DFT results

AlYO3 (space group P21/m); PBEsol; wavenumber of the lowest-lying optical phonon at the Brillouin zone centre (negative if imaginary) -285.8 cm⁻¹; ε∞ (isotropic average) 3.668; directionally averaged long-wavelength refractive index 1.915 [experiment: AlYO3 (Pnma): refractive index = 1.95 (single crystal, at 370 nm, Ce-activated); AlYO3 (orthorhombic distorted perovskite (Pbnm), Pnma): electronic permittivity = 3.625 (single crystal, along b, 300 K, spectroscopic ellipsometry)]
LaLuCo2Si2 (space group Imma), -2.4% uniaxial strain along [100]; PET-OMat-S (machine-learned potential); average volume per atom 18.6 Å^3/atom
monoclinic S8SnTi3 (space group C2/m); r2SCAN+D3(BJ); formation enthalpy -1.29 eV atom⁻¹
cubic CoGeMnZr (space group F-43m), -3% biaxial strain in the (001) plane; HSE06; calculated bandgap energy 1.04 eV